First-principles data

orthorhombic Mo3NbTaW (space group Cmm2, No. 35) by r²SCAN -> E_form -0.07 eV atom⁻¹
Sr2Mn2ZnSn3 (space group I4mm), on the lattice of Sr2Mn2ZnBi3 by GGA-PBEsol -> DOS at the Fermi level 0.733 states/eV per atom, spin polarization ratio near the Fermi energy -18.07 %, max. atomic spin moment ms 3.308 μ_B
rhombohedral Al4GaP4As (space group R3m, No. 160) by r2SCAN+D4 -> total (electronic + ionic) dielectric constant 10.0
ScGaN2 (space group P4/mmm) by MACE-MPA-0 (machine-learned potential) -> bulk modulus B 192 GPa
57R-silicon carbide by GFN1-xTB (tight binding) -> volume 11.3 Å3/atom [lab value: SiC (P3m1): volume = 10.35 Å³/atom (diffraction)]
tetragonal Ga3As2Bi (space group I-4m2, No. 119), lattice fixed to that of Ga3P2Bi by GGA-PBE -> Hill-averaged shear modulus GH 29.94 GPa, Young's modulus (Voigt–Reuss–Hill average) 79.08 GPa, stiffness matrix element C11 123.2 GPa, stiffness matrix element C12 39.61 GPa, stiffness matrix element C13 57.55 GPa, stiffness matrix element C33 105.3 GPa
orthorhombic MnCdTe2 (space group Cmmm, No. 65) by PBE+rVV10L+U -> calculated band gap 0.00 eV [lab value: MnCdTe2 (alloy, F-43m): band gap = 2.2 eV (293 K, optical absorption edge)]
SnSSe, two-dimensional structure, uniaxial strain of +2.25% in the sheet plane, transverse to the shortest primitive vector by GGA-PBE -> hole effective mass mh* harmonically averaged over directions 0.380 m₀, strain energy per atom 3.687 meV atom⁻¹, uniaxial membrane stress (negative in compression) 1.274 N/m
trigonal MgSiNSb (space group P3m1, No. 156), -1% strain applied along the [0001] axis by SevenNet-0+D3(BJ) (machine-learned potential) (remark: doubtful: it relaxed to a cell whose proportions differ from the given one's by over 8%) -> min. optical phonon freq. at Γ (imag. as negative) 96.63 1/cm
SnSiO4 (space group Cmmm) by HSE06 -> calculated lowest direct bandgap 4.269 eV
rhombohedral GeBiSbTe4 (space group R3m, No. 160), -1.5% equibiaxial strain in (0001) by rev-vdW-DF2 -> unit-cell parameter a 4.256 Å, unit-cell edge length c 42.05 Å, crystallographic density Dx 6.903 g cm⁻³, nearest-neighbor distance averaged over all atoms 3.007 Å, minimum first-shell distance around Bi 3.078 Å, maximum distance from Bi to its first-shell neighbors 3.215 Å
PtPdCo2Si4 (space group Pm), -3% uniaxial strain along [010] by GGA-PBE -> DOS at the Fermi level 0.303 states/eV per atom, strain energy per atom 3.943 meV atom⁻¹, longitudinal stress in uniaxial tension (+) or compression (−) -2.616 GPa
In3ScBi2Sb2Te12, two-dimensional structure, in-plane strain: +3%, biaxial by HSEsol -> calculated band gap 0.57 eV
tetragonal ordered Sn0.2Si0.8C (space group I-4m2, No. 119) by r²SCAN (remark: without LO-TO splitting) -> highest optical phonon frequency at Γ 896 1/cm
monoclinic ordered W0.25Mo0.75O3 (space group Pm, No. 6), +2.4% equibiaxial strain in (001) by PBE0@PBE -> calculated band gap 4.11 eV
tetragonal Pb4MgSSe4 (space group I4mm, No. 107) by PET-MAD-S 1.6 (machine-learned potential) -> volume 27.6 Å3/atom
Cu3Au-type Zn3Mn, ferromagnetic order by GGA-PBE -> unit-cell parameter a 3.805 Å, crystallographic density Dx 7.568 g cm⁻³, nearest-neighbor distance averaged over all atoms 2.691 Å [lab value: Zn3Mn (L1_2, Pm-3m): a = 3.85 Å (alpha, stable below 320 C)]
Ir7Ni (space group C2/m) by GGA-PBEsol -> unit-cell parameter a 9.318 Å, unit-cell parameter b 5.376 Å, unit-cell edge length c 4.646 Å, crystallographic density Dx 21.26 g cm⁻³, nearest-neighbor distance averaged over all atoms 2.673 Å, β angle of the conventional unit cell 109.5 °
SbBP2 (space group P3m1) by r²SCAN (remark: without LO-TO splitting) -> highest optical phonon frequency at Γ 789 1/cm
hexagonal VRbF3 (space group P6_3/mmc, No. 194) by GGA-PBE -> calculated band gap 0.35 eV
NiPdSi2 (space group P21) by PET-OMat-S (machine-learned potential) -> volume 13.0 Å3/atom
rhombohedral Rh3Si2Se2 (space group R-3m, No. 166) by SevenNet-l3i5 (machine-learned potential) (remark: without LO-TO splitting) -> highest optical phonon frequency at Γ 331 1/cm
trigonal AlCuNi (space group P3m1, No. 156) by GGA-PBEsol -> DOS at the Fermi level 0.498 states/eV per atom, Fermi-surface average of vF 5.223 10⁵ m/s
In3GaAl2N6 (space group P3m1), +0.5% biaxial strain in the (10-10) plane by optB88-vdW -> calculated lowest direct bandgap 0.263 eV